Calculated properties

When a neutral Si vacancy (site 3 of 8) in Si2CGe (Cm) (48-atom cell, from the pure elements) is calculated with SOGGA (remark: doubtful: it includes the strain energy of another functional's geometry), the formation enthalpy is -1.50 eV.

When an indium-on-mercury substitution in ordered Mg0.75Hg0.25Te (P-43m) (1 in 4) is calculated with AM05 (remark: doubtful), the total spin moment per cell is 0.466 μ_B and the largest local spin magnetic moment μ_spin is 0.089 μ_B.

When Bi2CsLi4Na (P3m1) is calculated with DFT (PBEsol) (remark: doubtful: the cell and its end members may not have kept one structure), the ΔE_mix vs. P3m1 CsNa5Bi2 and P3m1 CsLi5Bi2 is 3.047 meV atom⁻¹.

We ran DFT-LDA on a sheet of SbSeCl (P3m1) (3 layers) (remark: doubtful) and found that its EA is 4.54 eV.

When CrF6InSc (C2) is calculated with TASK, the magnetic moment is 0.44 μ_B/atom.

When La3AgAu (Cmcm) is calculated with MACE-MPA-0 (machine-learned potential), the vt (polycrystal) is 1.422 km s⁻¹ and the Debye temperature ΘD from the average sound velocity is 153.9 K.

We ran r2SCAN+D4 on strontium diiodide (R-3m) and found that its mean atomic volume is 46.5 Å3/atom. In the lab, SrI2 (Pbca) shows a volume of 41.18 Å³/atom (diffraction).

When a neutral missing sulfur atom (site 2 of 5) in ordered Cd0.2Zn0.8S (Cm) (30-atom cell) is calculated with r2SCAN meta-GGA, the calculated maximum gap around the Fermi energy is 2.220 eV and the calculated occupied-unoccupied gap is 2.220 eV. Measurements on Cd0.2Zn0.8S (alloy, F-43m) find a band gap of 3.25 eV (film, 190 nm, optical absorption).